Calculated properties

## NiCoTe₂ [P3̄m1, no. 164], +2% uniaxial strain parallel to [0001]
DFT-PBE results
theoretical bandgap: 0.0 eV

## Si₄CGe₃ [Amm2, no. 38], +1.5% uniaxial strain parallel to [100]
GFN1-xTB (tight binding) results
theoretical bandgap: 0.0 eV

## LuLaO₃ [Pnma, no. 62], +3% uniaxial strain parallel to [001]
PBE0@PBE results
theoretical bandgap: 8.0 eV
experimental value: LuLaO3 (Pnma): optical gap = 5.6 eV (at an unstated temperature, on a single crystal)

## Bi₂GaTl [P4̄m2, no. 115], in the InGaBi₂ lattice
vdW-DF-cx results
remark: doubtful
theoretical bandgap: 0.0 eV

## MoSeTe, two-dimensional structure, isotropic in-plane strain of +0.5%
DFT-PBE results
theoretical bandgap: 1.2 eV

## delafossite CuYO2 [R-3m], +2.25% shear strain between [0001] and [1-100]
DFT-PBEsol results
theoretical bandgap: 2.6 eV
experimental value: unstrained CuYO2 (phase not stated): optical gap = 3.5 eV

## C14 Mn₂Ti, -3% uniaxial strain parallel to [11̄00]
DFT-PBE results
theoretical bandgap: 0.0 eV

## B₃N₂Sb [P6₃/mmc, no. 194]
rev-vdW-DF2 results
theoretical bandgap: 0.0 eV

## TiSiO₄ [F4̄3m, no. 216]
DFT-HSE06 results
theoretical bandgap: 5.5 eV

## GeSi₃ [P4̄m2, no. 115]
GW (G0W0@LDA) results
theoretical bandgap: 0.9 eV

## orthorhombic tridymite (SiO₂) [C222₁, no. 20]
HSE06@PBE results
theoretical bandgap: 7.4 eV
experimental value: SiO2 (quartz, P3121): band gap = 9.0 eV (approximate)

## HfTaTi2Si4 [Pmm2], at 9 GPa
DFT-PBEsol results
theoretical bandgap: 0.0 eV

## Pb2SnTiO6 [P4/mmm]
AM05 results
theoretical bandgap: 1.9 eV

## Pb2CuN2 [I4/mmm]
r2SCAN+rVV10 results
theoretical bandgap: 0.0 eV

## TiO₂ [P4₂/mnm, no. 136], in the GeO₂ lattice
GW (G0W0@PBEsol) results
theoretical bandgap: 3.5 eV
experimental value: unstrained TiO2 (rutile, P42/mnm): band gap = 3.0 eV (direct)

## GeSb2Se4 [I-4m2], at 3 GPa
DFT-PBEsol results
theoretical bandgap: 0.0 eV

## Sn₄SiGe₅ [Imm2, no. 44], biaxial ε_∥ = +3%, (001) plane
DFT-r2SCAN results
theoretical bandgap: 0.0 eV

## NaAsSeTe [P3m1]
DFT-PBEsol results
theoretical bandgap: 0.6 eV

## Nb₂LiKO₆ [R3, no. 146]
HSE06@PBE results
theoretical bandgap: 4.6 eV

## HfSi₅N₈ [Pm, no. 6], in the GeSi₅N₈ lattice
rev-vdW-DF2 results
theoretical bandgap: 3.1 eV

## GeSb₂Se₂Te₂, two-dimensional structure
DFT (LDA) results
remark: doubtful: the k-points may have missed a band edge, or a crossing of bands
theoretical bandgap: 0.6 eV

## Al₂GaB₃N₆ [P3m1, no. 156]
mBJ results
theoretical bandgap: 4.6 eV

## Ge₂STe [Cm, no. 8], (001) biaxial strain, ε_∥ = +2%, ε_⊥ = 0
PBE0 results
theoretical bandgap: 1.3 eV

## Zn₆K₂O₇ [P4₂/mnm, no. 136], biaxial ε_∥ = -1.5%, (100) plane
DFT-HSE06 results
theoretical bandgap: 2.5 eV